First-principles data

Formula	Symmetry	Theory	Result	measured
Zr$_3$N$_4$ (trizirconium tetranitride)	Pnma	GW (G0W0 from r2SCAN)	calculated energy band gap 1.93 eV	band gap = 1.8 eV (optical absorption)
Cs3CoF6	Fm-3m	r2SCAN	shear elastic modulus 12 GPa; modulus of elasticity in tension 33 GPa	-
Tl$_3$NbSe$_4$	I$\bar{4}$3m	PBE	volume 32.5 Å^3/atom	-
Ba$_3$(BO$_3$)$_2$ (barium orthoborate)	C2/c	PBEsol	volume 15.9 Å^3/atom	-